Simulation summary

Calculations on SiO2 in P6422 (-1.2% uniaxial strain along [1-100]) with DFT (PBE) yield an energy relative to the unstrained structure of 0.862 meV per atom and a uniaxial normal stress (compression negative) of -1.485 GPa.

Calculations on MnFeNi2 in Pmmm (+0.75% biaxial strain in the (010) plane) with MACE-MPA-0 (machine-learned potential) yield an energy relative to the unstrained structure of 0.813 meV per atom and an average in-plane stress (σ$_{xx}$ + σ$_{yy}$)/2 (tensile > 0) of 1.456 GPa.

With MACE-MPA-0 (machine-learned potential), we obtain for CsCl-type TiFe a volume of 13 Å³ per atom. As measured, it has a volume of 13.18 Å³/atom (diffraction).

Calculations on Zn5SeTe4 in R3m with DFT (PBEsol) yield a calculated minimum vertical band gap of 0.678 eV.

With PET-OMat-S (machine-learned potential), we obtain for NbMo in Pm$\bar{3}$m a B$_0$ of 211 GPa.

With DFT (PBE), we obtain for Mg$_2$SSe in Cm a directionally averaged hole effective mass (harmonic mean) of 0.708 m_e.

With DFT (PBEsol), we obtain for LiPTeO$_6$ in Imma a low-frequency dielectric constant of 13.

Calculations on SnGeS$_4$ in P2/m (+4.5% shear strain between [010] and [001]) with DFT (LDA) yield a calculated VBM–CBM gap of 0.4 eV.

With TPSS, we obtain for VO$_2$ in Fm$\bar{3}$m a D(E) averaged from about 0.2 eV below to about 0.2 eV above E$_F$ of 0.599 states/eV per atom, an average band velocity magnitude at E$_F$ of 1.546 10⁵ m/s, a spin polarization P close to the Fermi level of 100 % and a largest local spin magnetic moment μ$_{spin}$ of 1.095 μB.

Calculations on SnPb$_3$Te$_4$ in R3m with DFT (r2SCAN) (remark: without LO-TO splitting) yield a highest optical phonon frequency at Γ of 79 1/cm. Measurements on Sn0.25Pb0.75Te (alloy, Fm-3m) find a highest zone-centre phonon of 35.7 cm⁻¹ (film, 300 K, infrared reflectivity).

With DFT (PBEsol), we obtain for HfSiO in P4/nmm (remark: without LO-TO splitting) a highest optical phonon frequency at Γ of 529 1/cm.

Calculations on Cu$_6$B$_2$C$_3$O$_3$ in Pmm2 with DFT (PBE) yield a volume of 11 Å³ per atom.

Calculations on Co$_3$PtPdNi in Pmm2 with DFT (PBE) yield a magnetic moment of 1.1 μ_B/atom.

With PET-OMat-S (machine-learned potential), we obtain for Ta$_2$O$_5$ in Pmmn (+2.25% biaxial strain in the (001) plane) an energy relative to the unstrained structure of 22.84 meV per atom and an average in-plane stress (σ$_{xx}$ + σ$_{yy}$)/2 (tensile > 0) of 10.96 GPa.

With DFT (r2SCAN), we obtain for TaNbSi$_4$ in P2 a smallest first-neighbour distance of silicon of 2.549 Å and a longest Si–X distance (X = first-shell neighbor) of 3.336 Å.

Calculations on HfSi$_7$C$_8$ in P3m1 with GFN1-xTB (tight binding) (remark: doubtful) yield an electron effective mass m* of 3.51 m_e.

Calculations on Ni$_3$Cd$_3$AlAs in Pmm2 with DFT (PBEsol) yield a density of 8.342 g/cc, an average nearest-neighbor distance of 2.578 Å, a length of lattice vector a of 3.568 Å, a unit cell dimension b of 8.297 Å, a c-axis lattice parameter of 4.136 Å and a d$_{avg}$ (Ni site to first-shell neighbours) of 2.726 Å.

Calculations on BaCaMn$_2$O$_6$ in P4/mmm (+1.5% biaxial strain in the (001) plane) with DFT (PBE) (remark: not the ground state; doubtful) yield a D(E) averaged from about 0.2 eV below to about 0.2 eV above E$_F$ of 0.303 states/eV per atom and a spin polarization P close to the Fermi level of 93.18 %.

Calculations on GaSb in I$\bar{4}$m2 with WC yield a D(E) averaged from about 0.2 eV below to about 0.2 eV above E$_F$ of 0.394 states/eV per atom and an average band velocity magnitude at E$_F$ of 11.88 10⁵ m/s.

With optB86b-vdW, we obtain for Ge$_2$SiC in P$\bar{4}$m2 (-1% biaxial strain in the (100) plane) a D(E) averaged from about 0.2 eV below to about 0.2 eV above E$_F$ of 0.062 states/eV per atom, an energy relative to the unstrained structure of 2.477 meV per atom and an average in-plane stress (σ$_{xx}$ + σ$_{yy}$)/2 (tensile > 0) of -2.369 GPa.

Calculations on Zr6BiSb in P-6m2 with RPBE yield a D(E) averaged from about 0.2 eV below to about 0.2 eV above E$_F$ of 1.241 states/eV per atom.

Calculations on NiTeSe in P3m1 (-1% uniaxial strain along [0001]) with PW91 yield a volume of 20 Å³ per atom.

Calculations on HgMg$_2$S$_2$Se in Imm2 with DFT (PBEsol) yield a calculated VBM–CBM gap of 1.3 eV.

Calculations on Sn$_5$Ge$_{11}$ in Pmm2 (+1.5% biaxial strain in the (010) plane) with GFN1-xTB (tight binding) yield an energy relative to the unstrained structure of 3.999 meV per atom and an average in-plane stress (σ$_{xx}$ + σ$_{yy}$)/2 (tensile > 0) of 1.568 GPa.

Calculations on CdZn$_5$S$_6$ in P3m1 with DFT (PBE) yield a calculated VBM–CBM gap of 1.6 eV.

Calculations on Li$_2$NbSe$_2$ in P$\bar{4}$m2 (+2.4% biaxial strain in the (001) plane) with WC yield a D(E) averaged from about 0.2 eV below to about 0.2 eV above E$_F$ of 0.807 states/eV per atom.

With DFT (PBEsol), we obtain for MnP-type FeP in Pnma (+2% biaxial strain in the (001) plane, other dimensions held) (remark: not the ground state) a D(E) averaged from about 0.2 eV below to about 0.2 eV above E$_F$ of 0.491 states/eV per atom, a spin polarization P close to the Fermi level of -47.89 %, a largest local spin magnetic moment μ$_{spin}$ of 0.419 μB, an energy relative to the unstrained structure of 13.90 meV per atom and an average in-plane stress (σ$_{xx}$ + σ$_{yy}$)/2 (tensile > 0) of 9.610 GPa. In the lab, unstrained FeP (Pnma) shows an ordered moment of 0.4 μB (for Fe, roughly, by neutron diffraction).

With DFT (PBEsol), we obtain for PdIrGeSi in Pm a heat of formation of -0.6 eV/atom.

Calculations on hexagonal Ni$_2$In with DFT (PBEsol) (remark: doubtful) yield a D(E) averaged from about 0.2 eV below to about 0.2 eV above E$_F$ of 0.663 states/eV per atom.

With DFT (PBEsol), we obtain for GaAlN$_2$ in P3m1 (+4.5% biaxial strain in the (0001) plane) a volume of 12 Å³ per atom.

Calculations on WO3 in P4/nmm (+1% uniaxial strain along [110]) with GW (G0W0@PBE) yield a calculated VBM–CBM gap of 1.1 eV. As measured, unstrained WO3 (γ, monoclinic I) has a band gap of 2.6 eV (298 K).

Calculations on MnFeCoNi5 in Pmm2 with DFT (PBE) yield a D(E) averaged from about 0.2 eV below to about 0.2 eV above E$_F$ of 0.745 states/eV per atom, a spin polarization P close to the Fermi level of -20.73 % and a largest local spin magnetic moment μ$_{spin}$ of 3.066 μB.